Computed values

- orthorhombic MgOsGe2 (#63): r²SCAN volume per atom 16 Å3/atom
- monoclinic Ce2NiGe6 (#12): r²SCAN volume per atom 20 Å3/atom
- hexagonal RbMo3S3 (#176): r2SCAN+rVV10 volume per atom 22 Å3/atom
- rhombohedral La2CoRuO6 (#148): r2SCAN+U volume per atom 12 Å3/atom
- La3SbTe3 (C2): r2SCAN+rVV10 volume per atom 32 Å3/atom
- monoclinic BeCN2 (#7): r2SCAN+rVV10 volume per atom 9 Å3/atom
- tetragonal YFe2Si2 (#139): GGA-PBE volume per atom 15 Å3/atom
- BeMnO3 (R-3c): r2SCAN+U volume per atom 8 Å3/atom
- rhombohedral potassium magnesium vanadate (#148): r²SCAN volume per atom 15 Å3/atom
- TlOH (R-3m): rev-vdW-DF2 volume per atom 17 Å3/atom
- monoclinic RbP2ON3 (#4): r2SCAN+rVV10 volume per atom 14 Å3/atom
- triclinic CsBaAsP6 (#1): r2SCAN+rVV10 volume per atom 31 Å3/atom
- cubic TaNi2Be (#225): r²SCAN volume per atom 12 Å3/atom
- tetragonal Li8Fe3Pd9 (#123): r²SCAN volume per atom 13 Å3/atom
- TaCrCo2As2 (I-42d): GGA-PBE volume per atom 15 Å3/atom
- monoclinic Na4MnOF4 (#8): r2SCAN+U volume per atom 12 Å3/atom
- hexagonal MoAl9 (#176): r²SCAN volume per atom 17 Å3/atom
- monoclinic cesium ruthenate (#12): r2SCAN+rVV10 volume per atom 22 Å3/atom
- monoclinic Mn2F5 (#12): r2SCAN+U volume per atom 15 Å3/atom
- beta-molybdenum diboride (#166): GGA-PBE volume per atom 9 Å3/atom [expt.: MoB2 (P6/mmm): volume = 8.14 Å³/atom (diffraction)]
- rhombohedral Cs3As2Cl9 (#160): r2SCAN+rVV10 volume per atom 29 Å3/atom
- tetragonal Ba2SrWO6 (#87): r2SCANh volume per atom 16 Å3/atom
- rhombohedral RaHfBr6 (#148): r2SCAN+rVV10 volume per atom 31 Å3/atom
- monoclinic Mn4TiO8 (#12): r2SCAN+U volume per atom 11 Å3/atom